Benchmark for C4H6N2OS (P212121)

Volume: calculated: r2SCAN+rVV10 9.87 Å³/atom | lab: 10.69 Å³/atom (293 K, diffraction)